First-principles data

## ordered Ge0.75Sn0.25O2 (P2/m, #10)
HSE06@PBE results
computed band gap: 3.11 eV

## LuPb2AsO6 (P4/mmm)
DFT (PBEsol) results
volume: 13.4 Å³ per atom

## Ga2AlAs3 (P3m1)
DFT (PBEsol) results
mean electron effective mass: 0.05 electron masses

## ordered Ta0.5Nb0.5Ru (P4mm, #99)
PET-OMat-S (machine-learned potential) results
volume: 16.2 Å³ per atom

## La2PbSnO6 (R-3)
HSE06 hybrid DFT results
computed band gap: 3.61 eV

## Cd3MnS4 (Pmm2, #25)
DFT (PBE) results
remark: doubtful: it includes the strain energy of another functional's geometry
formation energy: -0.73 eV per atom

## Mn6AuAlC2 (P4/mmm, #123), on the lattice of Mn6CuAlC2
r2SCAN meta-GGA results
net magnetic moment: 1.92 μB per atom

## Sr2HfSnO6 (C2/m, #12), +2% biaxial strain in the (001) plane, other dimensions held
HSE06@PBE results
computed band gap: 5.15 eV

## Si3N4 (Fd-3m), on the lattice of Ge3N4
DFT (PBE) results
mean electron effective mass: 0.39 electron masses
measured: Si3N4 (amorphous): electron mass = 0.5 m_e (film, approximate value)

## zincblende zinc(II) sulfide (F-43m, #216)
HSE06@PBE results
computed smallest direct gap: 3.406 eV
measured: band gap = 3.84 eV (β, zincblende)

## zinc telluride (ZnTe)
DFT (PBE) results
remark: without LO-TO splitting
highest zone-center phonon frequency: 172 cm⁻¹
measured: highest zone-centre phonon = 176.8 cm⁻¹ (inelastic neutron scattering at room temperature)

## Ta2VRu3Si3 (Amm2, #38), on the lattice of Zr2VRu3Si3
optB88-vdW results
net magnetic moment: 0.14 μB per atom